DFT results

We ran optB86b-vdW on Zr2CoSi2 (space group C2/m) (+1.6% uniaxial strain along [010], other dimensions held) and found that its density of states within about 0.2 eV of the Fermi level is 0.727 states/eV per atom.
We ran PBEsol+SOC on Al₃Mn₂Ru (space group P4/mmm) and found that its density of states within about 0.2 eV of the Fermi level is 0.745 states/eV per atom, its largest spin moment on one atom is 2.056 μB and its largest orbital moment on one atom, in size is 0.044 μB.
When CaSr₄ (space group R3̄m) is calculated with hybrid DFT (HSE06), the density of states within about 0.2 eV of the Fermi level is 1.261 states/eV per atom, the elastic constant C11 is 22.44 GPa, the elastic constant C12 is 9.47 GPa, the elastic constant C13 is 3.94 GPa, the elastic constant C33 is 27.02 GPa and the elastic constant C44 is 2.70 GPa.
We ran DFT (r2SCAN) on TaB2 (space group R-3m) and found that its density of states within about 0.2 eV of the Fermi level is 0.365 states/eV per atom, its mean Fermi velocity is 6.226 10⁵ m/s, its shear modulus (Hill average) is 190.8 GPa, its Young's modulus (Hill average) is 461.2 GPa, its elastic constant C11 is 451.0 GPa and its elastic constant C12 is 149.6 GPa. Measurements on TaB2 (P6/mmm) find a shear modulus of 228 GPa (powder) and a Young's modulus of 551 GPa (powder).
When CuLi (space group Pm3̄m) (same cell size and shape as PdLi) is calculated with DFT (PBEsol), the density of states within about 0.2 eV of the Fermi level is 0.304 states/eV per atom and the mean Fermi velocity is 9.125 10⁵ m/s.
We ran vdW-DF-cx on IrCuGa4 (space group P4/mmm) and found that its density of states within about 0.2 eV of the Fermi level is 0.456 states/eV per atom.
When InLa₂Te (space group P4/mmm) is calculated with DFT (r2SCAN), the density of states within about 0.2 eV of the Fermi level is 0.837 states/eV per atom, the mean Fermi velocity is 3.490 10⁵ m/s, the Drude plasma energy (mean over directions) is 3.125 eV, the Drude plasma energy (in the basal plane) is 2.934 eV, the Drude plasma energy (along c) is 3.476 eV and the resistivity times mean free path, ρλ (mean over directions) is 21.57 10⁻¹⁶ Ω m².
We ran hybrid DFT (HSE06) on CaLu₂NSb (space group P4/mmm) (same cell size and shape as CaLa₂SbN) and found that its density of states within about 0.2 eV of the Fermi level is 0.773 states/eV per atom.
We ran r²SCAN+SOC on GeMoSi (space group C2/c) (same cell size and shape as TiGeSi) and found that its density of states within about 0.2 eV of the Fermi level is 0.144 states/eV per atom.
We ran LDA (VWN) on InNi₂Sn (space group P4/mmm) (same cell size and shape as PdNi₂Sn) and found that its density of states within about 0.2 eV of the Fermi level is 0.453 states/eV per atom, its mean Fermi velocity is 5.963 10⁵ m/s and its largest spin moment on one atom is 0.000 μB.
When C₄Nb₃Zr (space group Pm3̄m) is calculated with DFT (LDA), the density of states within about 0.2 eV of the Fermi level is 0.322 states/eV per atom.
We ran DFT (PBEsol) on MoP₄Ta₂Zr (space group P3m1) and found that its density of states within about 0.2 eV of the Fermi level is 0.306 states/eV per atom, its shear modulus (Hill average) is 121.2 GPa, its Young's modulus (Hill average) is 301.6 GPa, its elastic constant C11 is 286.8 GPa, its elastic constant C12 is 110.6 GPa and its elastic constant C13 is 152.7 GPa.
We ran DFT (PBEsol) on CCrV (space group P3m1) (same cell size and shape as HfCrC) and found that its density of states within about 0.2 eV of the Fermi level is 0.613 states/eV per atom and its mean Fermi velocity is 2.821 10⁵ m/s.
We ran DFT (r2SCAN) on Co₂PtSi₂ (space group P4/mbm) and found that its density of states within about 0.2 eV of the Fermi level is 0.555 states/eV per atom.
We ran WC on Ag₂BSe₄Tl (space group I4̄) and found that its density of states within about 0.2 eV of the Fermi level is 0.078 states/eV per atom.
When O₂PbV (space group R3̄m) (+2% axial strain along [112̄0] at fixed cross-section) is calculated with hybrid DFT (HSE06) (remark: doubtful: the cells may be in different spin or electronic states, so their differences needn't come from the stated change), the density of states within about 0.2 eV of the Fermi level is 0.100 states/eV per atom, the spin polarisation near the Fermi level is 21.14 %, the energy relative to the unstrained cell is -2.410 meV/atom and the uniaxial stress, positive in tension is 2.601 GPa.
When Pt₂Se₄Te₂V (space group C2/m) is calculated with r²SCAN+rVV10, the density of states within about 0.2 eV of the Fermi level is 0.311 states/eV per atom, the spin polarisation near the Fermi level is 33.22 %, the shear modulus (Hill average) is 22.30 GPa, the Young's modulus (Hill average) is 57.77 GPa, the largest spin moment on one atom is 1.772 μB and the Poisson's ratio (Hill average) is 0.295.
When Al₅Rh (space group P4/mmm) is calculated with DFT (r2SCAN), the density of states within about 0.2 eV of the Fermi level is 0.314 states/eV per atom, the Drude plasma energy (mean over directions) is 6.989 eV, the Drude plasma energy (along c) is 6.415 eV, the resistivity times mean free path, ρλ (mean over directions) is 9.966 10⁻¹⁶ Ω m², the resistivity times mean free path, ρλ (in the basal plane) is 9.391 10⁻¹⁶ Ω m² and the resistivity times mean free path, ρλ (along c) is 11.36 10⁻¹⁶ Ω m².
We ran AM05 on NiRuW₂ (space group Pmm2) (uniaxial strain ∥ [001]: +1%) (remark: doubtful: the average over energy may be far from the value at the Fermi level itself, and can even change the other way) and found that its density of states within about 0.2 eV of the Fermi level is 0.909 states/eV per atom.
We ran DFT (PBEsol) on C₂PSnTi₄ (space group P6̄m2) and found that its density of states within about 0.2 eV of the Fermi level is 0.331 states/eV per atom, its shear modulus (Hill average) is 118.2 GPa, its Young's modulus (Hill average) is 287.4 GPa, its elastic constant C11 is 310.3 GPa, its elastic constant C12 is 89.83 GPa and its elastic constant C13 is 99.63 GPa.
When ScAgCuAl (space group F-43m) is calculated with rMS-RPBEl, the density of states within about 0.2 eV of the Fermi level is 0.404 states/eV per atom and the mean Fermi velocity is 5.926 10⁵ m/s.
When Co₃Si (space group P6₃/mmc) (uniaxial strain ∥ [0001]: -1.2%) is calculated with hybrid DFT (HSE06), the density of states within about 0.2 eV of the Fermi level is 0.475 states/eV per atom, the energy relative to the unstrained cell is 2.303 meV/atom and the uniaxial stress, positive in tension is -5.955 GPa.
When B₃Ta (space group C2/m) (same cell size and shape as VB₃) is calculated with hybrid DFT (HSE06), the density of states within about 0.2 eV of the Fermi level is 0.073 states/eV per atom.
We ran TASK on Sn3Si6C (space group Imm2) (+1% biaxial strain in the (001) plane) and found that its density of states within about 0.2 eV of the Fermi level is 0.129 states/eV per atom.